Calculated properties

COSe [R3m, no. 160], biaxially strained by +3% in the (10-10) plane by r2SCAN+D3(BJ) => lowest optical phonon at the zone centre (negative if imaginary) 79.94 cm⁻¹
Na2SiS3 [C2/m] by DFT-PBEsol => mean electron effective mass 0.72 m_e
Ru3Ge [Fm-3m, no. 225] by DFT (r2SCAN) => net magnetic moment 0.78 μB/atom
ScAgHfS4 [Imma, no. 74] by revPBE0 => calculated band gap 2.28 eV
CoRuP2 [P2_1/m, no. 11], +1% strain applied along the [010] axis by DFT-PBEsol => volume 12.4 Å³/atom
Au4Ag4Ge [I4/mmm, no. 139], fixed Au4Ag4Sn cell by OFR2 => density of states within about 0.2 eV of the Fermi level 0.300 states/eV per atom
strontium pyroborate [Immm, no. 71] by DFT-PBEsol => mean electron effective mass 0.55 m_e
Cs2BaPb2Te4 [C2/m, no. 12] by MACE-MPA-0+D3(BJ) (machine-learned potential) => shear modulus (Hill average) 7.60 GPa, Young's modulus (Hill average) 19.33 GPa, Poisson's ratio (Hill average) 0.272, longitudinal speed of sound in a polycrystal 2.076 km/s, transverse speed of sound in a polycrystal 1.162 km/s, elastic Debye temperature 109.5 K
CsBe4As3 [P4/mmm, no. 123], -3% strain applied along the [001] axis by DFT-PBEsol => calculated smallest direct gap 0.562 eV
VNb2ZrSi4 [Pmmm, no. 47], at 12 GPa by DFT (r2SCAN) => volume 14.6 Å³/atom
4H-germanium [P6_3/mmc, no. 194] by GFN1-xTB (tight binding) => volume 24.4 Å³/atom; vs experiment: Ge (Fd-3m): volume = 22.64 Å³/atom (298 K, diffraction)
Zr4Ru8SnGe3 [Pm-3m, no. 221] by r2SCAN-L => volume 15.8 Å³/atom
Ag3SeH [Pm-3m, no. 221], fixed Na3SeH cell by DFT (r2SCAN) => mean distance to the nearest neighbour 2.436 Å, mean distance from the Ag site to its 2 nearest neighbours 2.249 Å
Sr3Sc2O7 [I4/mmm, no. 139], biaxially strained by +1.5% in the (001) plane by LAK => density of states within about 0.4 eV of the Fermi level 0.930 states/eV per atom
Ru7Ge3Si [P-6m2, no. 187] by DFT-PBEsol => density of states within about 0.4 eV of the Fermi level 1.040 states/eV per atom, spin polarisation near the Fermi level -2.27 %, largest spin moment on one atom 0.500 μB
PdPt2AsTe [P2_1/m, no. 11] by DFT-PBEsol => volume 18.8 Å³/atom